Calculated properties

Crystal; Space group; System; Method; Remark; Result; observed
Na2Au3Bi5; Ibam; -; HSE06 with spin-orbit coupling; -; SOC-induced band gap narrowing (HSE06) 0.00 eV; -
Fe6CoSi; P4/mmm, #123; -; r2SCAN+rVV10; -; atomic volume 11.3 Å^3/atom; -
Hf5C4O(001) surface; I4/m, #87; slab: large; RPBE; -; energy of hydrogen adsorption with the revised Perdew–Burke–Ernzerhof (RPBE) functional 0.14 eV; -
Fe4CoAl5; P4/mmm, #123; -; DFT-r2SCAN; -; "calculated density 5.63 g/cm3; E_compound − E_competing phases 15 meV per atom; cohesion energy 4.42 eV atom⁻¹; electronic DOS g(EF) 0.22 per eV per atom"; -
Tl2HgSnSe4; I-42m, #121; -; r2SCAN+rVV10; -; atomic volume 27.9 Å^3/atom; -
Hf4N3; C2/m, #12; -; DFT-r2SCAN; -; "calculated density 13.60 g/cm3; E_compound − E_competing phases 41 meV per atom; cohesion energy 7.41 eV atom⁻¹; electronic DOS g(EF) 0.34 per eV per atom"; -
tetragonal chalcocite (dicopper sulfide); -; -; DFT-r2SCAN; -; atomic volume 14.6 Å^3/atom; volume 15.02 Å³/atom (diffraction)
beta-monocalcium silicate; P-1, #2; -; DFT-HSE06; -; "calculated minimum vertical gap between the valence and conduction bands 6.81 eV; calculated density 2.89 g/cm3; E_compound − E_competing phases -26 meV per atom"; density 2.909 g/cm³ (wollastonite, at STP)
LaSb2 (lanthanum diantimonide); Cmce, #64; -; r2SCAN+rVV10; -; surface energy of the most stable facet and termination 0.69 J m-2; -
LiBa2ScO4; P4/mmm, #123; -; DFT-r2SCAN; -; atomic volume 17.0 Å^3/atom; -
NaCaLuF6; Imm2, #44; -; DFT-r2SCAN; -; "calculated density 5.02 g/cm3; E_compound − E_competing phases 23 meV per atom; cohesion energy 5.45 eV atom⁻¹"; -
La3NI3; P21/m; -; r2SCAN+rVV10; -; atomic volume 31.0 Å^3/atom; -
Al31HfO48; R3, #146; -; DFT-r2SCAN; -; "calculated density 4.29 g/cm3; E_compound − E_competing phases 49 meV per atom; cohesion energy 6.44 eV atom⁻¹"; -
Mn3WO6; R-3, #148; -; DFT-r2SCAN; -; atomic volume 11.7 Å^3/atom; volume 11.96 Å³/atom (diffraction)
LiDy2Ir2(112) surface; Immm, #71; -; RPA, on RPBE's structures; -; adsorption energy of CO in the random phase approximation -1.93 eV; -
ScAgSn; Ima2, #46; -; r2SCAN+rVV10; -; "elongation of the Wulff shape 1.01; equilibrium morphology flatness 1; surface area fraction of the dominant form on the equilibrium crystal shape 26 %; mean surface energy of the equilibrium morphology 1.33 J m-2; formation energy of a 5 nm nanoparticle -0.297 eV atom⁻¹; degree of sphericity of the equilibrium crystal habit 0.96"; -
Sr3PrMg8(PO4)8; P1, #1; -; DFT-PBEsol; -; atomic volume 13.7 Å^3/atom; -
Ba2GeN; P2_1/c, #14; -; DFT-HSE06; -; calculated bandgap 0.60 eV; -
Y2Ir2O7; Fd-3m; -; DFT-r2SCAN; -; "calculated density 8.53 g/cm3; E_compound − E_competing phases -26 meV per atom; cohesion energy 6.16 eV atom⁻¹; electronic DOS g(EF) 0.25 per eV per atom"; -
CsCl-type nickel monosilicide; -; -; DFT-r2SCAN; -; magnetic moment per atom 0.00 μ_B/atom; -
Tl2PbBi(103) surface; P4/mmm, #123; -; DFT-r2SCAN; perhaps lowered by a distortion; E_surf 0.26 J m-2; -
Ba3Hf2Se7(101) surface; I4/mmm, #139; -; DFT-r2SCAN; -; E_surf 0.43 J m-2; -
CaBi2Nb2O9; Cmc21; (110) surface, another cut; DFT-r2SCAN; perhaps lowered by a distortion; E_surf 0.95 J m-2; -
alpha-TiPd; -; -; DFT-r2SCAN; -; formation energy per atom -0.55 eV atom⁻¹; -